## Ti₄SSeTe₆, 2D sheet
r2SCAN+D3(BJ) results
remark: doubtful
WF: 4.95 eV

## HfZn₂SiO₆ (R3)
DFT (PBE) results
electron effective mass: 0.35 m0

## CdZrO2Br2 (P4mm), at 1 GPa
PBE+D3(BJ) results
remark: doubtful
directionally averaged hole effective mass (harmonic mean): 1.554 m0

## SnHfMg₂O₆ (Fm-3m), at p = 4.5 GPa
GLLB-SC results
electron effective mass: 0.40 m0

## BC₂N (P222₁)
MACE-MPA-0+D3(BJ) (machine-learned potential) results
average volume per atom: 5.9 Å3/atom

## CoSi2 (Fm-3m), on the lattice of RuSi2
AM05 results
DOS near EF (about ±0.2 eV): 0.478 states/eV per atom
Fermi-surface average of vF: 5.993 10⁵ m/s
maximum local spin moment: 0.000 μ_B

## HfO2 (P42/nmc)
DFT (PBE) results
mean electronic dielectric constant ε∞: 4.949
polarization-averaged long-wavelength refractive index: 2.224
extraordinary minus ordinary refractive index: -0.084
observed: HfO2 (phase not stated): electronic permittivity 4 (refractive index squared), refractive index 1.95 (infrared)

## ordered Sn₀.₅Si₀.₅O₂ (Pmma), at p = 3 GPa
DFT (PBE) results
remark: doubtful
directionally averaged hole effective mass (harmonic mean): 1.560 m0

## Zr₂HfGeO₈ (Amm2), at p = 6 GPa
r2SCAN meta-GGA results
calculated direct band gap: 3.354 eV

## Ga6Te3SeS2, sheet
DFT-LDA results
remark: doubtful
ionization potential: 5.65 eV

## ordered HfS₀.₅Se₁.₅ (P3m1)
DFT-LDA results
remark: doubtful: it includes the strain energy of another functional's geometry
heat of formation: -1.48 eV/atom

## Ta6Mn4Au5 (Pnnm)
DFT (PBE) results
maximum local spin moment: 3.170 μ_B

## cubic BaTiO3 (Pm-3m), at 4 GPa, started as Imma
DFT (PBEsol) results
average volume per atom: 12.3 Å3/atom
observed: BaTiO3 (Pm-3m) at ambient pressure: volume 12.86 Å³/atom (diffraction)

## ordered Si₀.₅Ge₀.₅ (P3m1)
GW (G0W0 from PBEsol) results
calculated direct band gap: 0.881 eV

## Sb2B3N5 (R3m)
MACE-MPA-0 (machine-learned potential) results
average volume per atom: 10.3 Å3/atom

## ZrTi2GeO8 (P2), -1.5% uniaxial strain along [010]
HSE06 hybrid DFT results
calculated band gap: 4.30 eV

## AlCoAg₂ (P3m1)
DFT (PBEsol) results
remark: doubtful
net magnetic moment μ: 0.27 Bohr magnetons per atom

## double perovskite InAgCs₂F₆, [001] axis strained uniaxially by +3%
GLLB-SC results
calculated direct band gap: 4.912 eV

## Ga₅InN₆ (Cm)
DFT (PBEsol) results
directionally averaged hole effective mass (harmonic mean): 0.396 m0

## SnSSe (C2/m), [010] axis strained uniaxially by -1.5%
HSE06@PBE results
remark: doubtful: the k-points may have missed a band edge, or a crossing of bands
calculated band gap: 1.38 eV
observed: SnSSe (alloy, P-3m1): band gap 1.59 eV (nanostructure, diffuse reflectance)

## magnesium iodide (MgI₂), 2D sheet
r2SCAN meta-GGA results
CBM depth below vacuum: 2.50 eV

## Zn₃Mg₃S₅Te (P3m1)
PET-OMAD-S (machine-learned potential) results
remark: without LO-TO splitting
maximum zone-center phonon frequency (no LO-TO splitting): 386 cm^-1

## ordered Sn₀.₁₂₅Ge₀.₆₂₅Si₀.₂₅ (R3m)
DFT (PBE) results
cell length a: 4.102 Å
unit-cell edge length c: 40.18 Å
D_calc: 4.578 g/cm^3
average nearest-neighbor distance: 2.469 Å
min. Ge–1NN distance: 2.487 Å
longest center-to-vertex distance in the Ge coordination polyhedron: 2.679 Å

## SrRuO3 (I4/mcm), -0.8% biaxial strain in the (100) plane
DFT (PBEsol) results
net magnetic moment μ: 0.34 Bohr magnetons per atom
observed: unstrained SrRuO3 (orthorhombic perovskite, Pnma): saturation moment per atom 0.28 μB

## GeSc2TiO6 (R3), -1% biaxial strain in the (0001) plane
DFT-LDA results
strain energy per atom: 1.968 meV atom⁻¹
average in-plane stress (σxx + σyy)/2 (tensile > 0): -2.640 GPa

## Cr₂VSrO₇ (Pmmn)
r2SCAN meta-GGA results
net magnetic moment μ: 0.45 Bohr magnetons per atom

## GaInAsSb (Pmm2), (001) in-plane biaxial strain of +1.5%
DFT (PBEsol) results
remark: without LO-TO splitting
maximum zone-center phonon frequency (no LO-TO splitting): 217 cm^-1

## AlN (Fm-3m), at 10 GPa
MACE-MPA-0+D3(BJ) (machine-learned potential) results
Hill-averaged shear modulus GH: 283.7 GPa
isotropic Young's modulus in the Voigt–Reuss–Hill (VRH) scheme: 648.2 GPa
ΔH relative to the wurtzite (B4) phase: -44.01 meV atom⁻¹
observed: AlN (P63mc) at ambient pressure: shear modulus 131 GPa (ceramic, average over several tests, plate impact tests); AlN (hexagonal, P63mc) at ambient pressure: Young's modulus 350 GPa (ceramic)

## Sn₂MgO₃, 2D sheet
DFT-LDA results
cell length a: 5.389 Å
unit-cell parameter b: 16.09 Å
average nearest-neighbor distance: 2.035 Å
thickness d from the bottommost to the topmost atom: 2.362 Å

## kagome Sn₆Mn₆Lu, magnetic ordering: ferromagnetic
DFT-LDA results
DOS near EF (about ±0.4 eV): 0.643 states/eV per atom
DOS spin polarization near EF: -9.58 %
maximum local spin moment: 2.161 μ_B
observed: Sn6Mn6Lu (P6/mmm): ordered moment 2.14 μB (for Mn, 2 K, neutron diffraction)

## ZrHfSr₂O₆ (P4/mmm)
AM05 results
remark: doubtful: it includes the strain energy of another functional's geometry
heat of formation: -3.26 eV/atom

## 2H-gallium antimonide
DFT (PBEsol) results
elastic constant C44: 24.24 GPa
Poisson's ratio (Hill): 0.253
empirically estimated Vickers hardness: 4.542 GPa
longitudinal wave velocity of the polycrystalline aggregate: 4.042 km s⁻¹
S-wave velocity of the polycrystalline material: 2.323 km s⁻¹
Debye characteristic temperature from elastic data: 251.4 K
observed: GaSb (F-43m): Knoop hardness 4.5 GPa, longitudinal speed of sound 4.3 km/s, transverse speed of sound 2.52 km/s; GaSb (cubic, F-43m): Debye temperature 269 K (300 K); GaSb (zincblende, F-43m): Poisson's ratio 0.31